Calculated properties

Crystal; Symmetry; System; expt.; Theory; Remark; Result
rhombohedral Ni1 O1; No. 166; neutral vacant oxygen site (VO), 28-atom supercell; -; AM05; -; "M_tot per cell 0.000 Bohr magnetons; maximum local spin moment 1.192 Bohr magnetons"
Ge6SnSi; Pm; -; -; DFT (PBE); doubtful: it includes the strain energy of another functional's geometry; mixing energy relative to Ge₃Si and Ge₃Sn in the Pmn21 structure 22.77 meV/atom
rhombohedral ordered Mg₀.₆Zn₀.₄O; No. 166; neutral vacant oxygen site (VO) (next to 6 Mg), 40-atom supercell; -; PBE0; doubtful; calculated widest DOS gap near the Fermi level EF 1.989 eV
CdZn5S3Se3; P3m1; P substituting for S (site 2 of 3), 1 in 9; -; HSE06 hybrid DFT; -; calculated energy gap between occupied and unoccupied states 0.000 eV
ZrTiSi4; P21/m; (010) surface, 3.6 Å film; -; optB88-vdW; -; WF 4.2 eV
trigonal ordered MoS₁.₅Se₀.₂₅Te₀.₂₅; No. 156; -; -; PBE+D3(BJ); -; "cell length a 3.205 Å; cell length c 24.69 Å"
monoclinic ordered Sn₀.₉Si₀.₁; No. 8; neutral vacant tin site (VSn) (site 7 of 9), 30-atom simulation cell, Sn-rich chemical potentials; -; DFT (PBEsol); -; formation energy E_f 1.6 eV
Co; -; (0001)-oriented slab, thickness t ≈ 10 Å; -; DFT (PBEsol); -; WF 5.1 eV
rhombohedral Cd1 Cl2; No. 166; 2D sheet, layer count 3; -; PBE+D3(BJ); -; ionization energy 8.0 eV
Hf1 Se1; -; (112̄0)-oriented slab, ~9 Å thick, outermost Se replaced by Te; -; DFT-LDA; -; calculated VBM–CBM gap 0.0 eV
tetragonal Mg1 Mn1 Te2; No. 115; magnesium-site gallium (GaMg), 1 in every 8 substituted; -; DFT (PBE); doubtful; "M_tot per cell 0.495 Bohr magnetons; maximum local spin moment 4.152 Bohr magnetons"
GaAlN2; P3m1; (11-20) surface, 7.9 Å film; -; DFT (PBEsol); -; "average nearest-neighbor distance ⟨dNN⟩ 1.863 Å; slab thickness between the outermost nuclei 6.433 Å; shortest interatomic distance 1.780 Å"
hexagonal ordered W₀.₅Mo₀.₅S₂; No. 187; tungsten-site antimony (SbW), 1 in every 4 substituted; undoped W0.5Mo0.5S2 (alloy, P63/mmc): band gap = 1.4 eV (photoluminescence at ambient conditions); PBE+D3(BJ); -; "calculated widest DOS gap near the Fermi level EF 0.318 eV; calculated energy gap between occupied and unoccupied states 0.000 eV"
triclinic As3 Ga4 In2 P2 Sb1; No. 1; -; -; DFT-LDA; -; cell volume per atom 24 Å³/atom
tetragonal Cu1 Fe1; No. 123; -; -; PW91; -; cell volume per atom 12 Å³/atom
cubic As1 In1 Mo6; No. 200; neutral interstitial hydrogen (Hᵢ), 32-atom supercell; -; DFT (PBE); -; average DOS within approximately ±0.4 eV of the Fermi level 0.545 states/eV per atom
hexagonal C7 Mo6 W1; No. 187; -; -; r2SCAN meta-GGA; -; enthalpy of formation -0.2 eV/atom
tetragonal Cu1 O2 Sn1; No. 99; 2D sheet, 1 monolayer; -; MACE-MPA-0 (machine-learned potential); doubtful: it includes the strain energy of another functional's geometry; enthalpy of formation -1.0 eV/atom
Bi2Te3; R-3m; sheet, 3 layers; Bi2Te3 (R-3m): ionisation energy = 5.3 eV (photoemission threshold); HSE06@PBE; -; ionization energy 5.0 eV
rhombohedral Pb1 Se2 Sn1; No. 166; (112̄0) face, 4.3-Å-thick slab; -; r2SCAN meta-GGA; -; specific surface energy 0.2 J m-2
monoclinic Hf1 Se4 Ta1; No. 10; -; -; DFT-LDA; doubtful: it includes the strain energy of another functional's geometry; enthalpy of formation -1.0 eV/atom
orthorhombic In2 N6 Sc1 Y3; No. 47; -; -; HSE06 hybrid DFT; -; "calculated widest DOS gap near the Fermi level EF 1.366 eV; calculated energy gap between occupied and unoccupied states 1.366 eV"
orthorhombic ordered Sn₀.₅Ge₀.₅O₂; No. 31; (100) face, 7.7-Å-thick slab; -; DFT (PBE); -; ionization energy 6.7 eV
trigonal Al2 In1 Sb1 Sr1; No. 156; (112̄0) face, 4.5-Å-thick slab; -; DFT (PBE); -; ionization energy 4.0 eV